Simulation summary

Within PBEsol, InNbO₄ (space group Cmmm) is found to have a hole effective mass m_h* harmonically averaged over directions of 1.910 m₀.

GaAlB₂N₄ (space group Cm) was studied in r²SCAN+D3(BJ), where its hole effective mass m_h* harmonically averaged over directions equals 0.678 m₀.

Within LDA, beta-Si₃N₄ (space group P6₃/m) (+3% biaxial strain in the (11-20) plane) is found to have a hole effective mass m_h* harmonically averaged over directions of 0.982 m₀.

Within PBE, CePbGa₂O₆ (space group R32) (-0.75% uniaxial strain along [0001]) (remark: doubtful: the differences between the cells may be largely numerical noise or rounding) is found to have a hole effective mass m_h* harmonically averaged over directions of 1.872 m₀.

Se₅S (space group P1) (+1% uniaxial strain along [001]) was studied in rev-vdW-DF2, where its hole effective mass m_h* harmonically averaged over directions equals 0.330 m₀, its energy relative to the unstrained structure equals 0.311 meV atom⁻¹ and its uniaxial stress (+ tensile, − compressive) equals 0.452 GPa.

ZrSiO₄ (space group F-43m) was studied in PBEsol (remark: doubtful), where its hole effective mass m_h* harmonically averaged over directions equals 2.062 m₀.

SrPbZr₂O₆ (space group Pmm2) (+1.6% biaxial strain in the (010) plane) was studied in PBE (remark: doubtful), where its hole effective mass m_h* harmonically averaged over directions equals 1.927 m₀.

SnSiO₄ (space group Pc) (+2% biaxial strain in the (001) plane) was studied in LDA (remark: doubtful), where its hole effective mass m_h* harmonically averaged over directions equals 4.329 m₀.

Within PBE, BaSrTi₂O₆ (space group Imm2) (remark: doubtful) is found to have a hole effective mass m_h* harmonically averaged over directions of 1.286 m₀.

delafossite CuAlO₂ (space group R-3m) (+0.8% biaxial strain in the (0001) plane) was studied in PBEsol (remark: doubtful), where its hole effective mass m_h* harmonically averaged over directions equals 2.512 m₀. Experiment gives unstrained CuAlO2 (delafossite 3R, R-3m) a hole mass of 0.6 m_e (single crystal, in the basal plane, 300 K, ARPES).

CrSi₂ (space group P6₄22) (+1.2% uniaxial strain along [0001]) was studied in PBEsol, where its hole effective mass m_h* harmonically averaged over directions equals 1.070 m₀, its energy relative to the unstrained structure equals 1.964 meV atom⁻¹ and its uniaxial stress (+ tensile, − compressive) equals 4.464 GPa. Measurements on unstrained CrSi2 (C40, P6222) find a hole mass of 3.2 m_e (density-of-states).

Within PBE, InTaC₂ (space group P6₃mc) is found to have a hole effective mass m_h* harmonically averaged over directions of 1.035 m₀.

Within PBEsol+D3, CSiO₄ (space group I4₁md) (-2.4% uniaxial strain along [110]) is found to have a hole effective mass m_h* harmonically averaged over directions of 1.775 m₀.

ZnSnO₃ (space group C2/m) (+1.5% shear strain between [100] and [010]) was studied in PBE (remark: doubtful), where its hole effective mass m_h* harmonically averaged over directions equals 3.040 m₀.

aktashite (Cu₆Hg₃As₄S₁₂) was studied in r2SCAN, where its hole effective mass m_h* harmonically averaged over directions equals 0.290 m₀.

Within GLLB-SC, BaCaHfTiO₆ (space group I-4) (at 10 GPa) is found to have a hole effective mass m_h* harmonically averaged over directions of 1.720 m₀.

Within PBE+D3(BJ), LiAsNF (space group R3m) is found to have a hole effective mass m_h* harmonically averaged over directions of 1.460 m₀, a stiffness matrix element C11 of 155.4 GPa, a stiffness matrix element C12 of 84.37 GPa, a stiffness matrix element C13 of 4.31 GPa and a stiffness matrix element C33 of 35.89 GPa.

Cd₃Zn₂Se₅ (space group R3m) (+1.5% biaxial strain in the (11-20) plane) was studied in PBEsol, where its hole effective mass m_h* harmonically averaged over directions equals 0.161 m₀, its energy relative to the unstrained structure equals 3.032 meV atom⁻¹ and its avg. in-plane stress (+ = tension) equals 1.377 GPa.

MgZn₃O₄ (space group P3m1) (-1.6% biaxial strain in the (0001) plane) was studied in r2SCAN, where its hole effective mass m_h* harmonically averaged over directions equals 0.789 m₀, its energy relative to the unstrained structure equals 4.178 meV atom⁻¹ and its avg. in-plane stress (+ = tension) equals -3.675 GPa.

Within PBEsol, SnSi6Ge7 (space group R3) (+0.8% biaxial strain in the (0001) plane) (remark: doubtful: the result may have an error that comes from the set-up or the analysis) is found to have a hole effective mass m_h* harmonically averaged over directions of 0.126 m₀.

Pb3CdSe2Te2 (space group R3m) (+1.5% shear strain between [11-20] and [1-100]) was studied in PBE, where its hole effective mass m_h* harmonically averaged over directions equals 0.330 m₀, its energy relative to the unstrained structure equals 0.336 meV atom⁻¹ and its shear stress τ equals 0.240 GPa.

Na4SnO3 (space group Cc) (-2.4% biaxial strain in the (100) plane, other dimensions held) was studied in GLLB-SC, where its hole effective mass m_h* harmonically averaged over directions equals 2.138 m₀.

HfSnS₃Se (space group P3m1) (-1.2% uniaxial strain along [1-100]) was studied in PBEsol (remark: doubtful: the gap is so narrow that the bands may be inverted), where its hole effective mass m_h* harmonically averaged over directions equals 0.293 m₀.

Within LDA, W₃MoSe₄Te₄ (space group Cm) is found to have a hole effective mass m_h* harmonically averaged over directions of 1.323 m₀.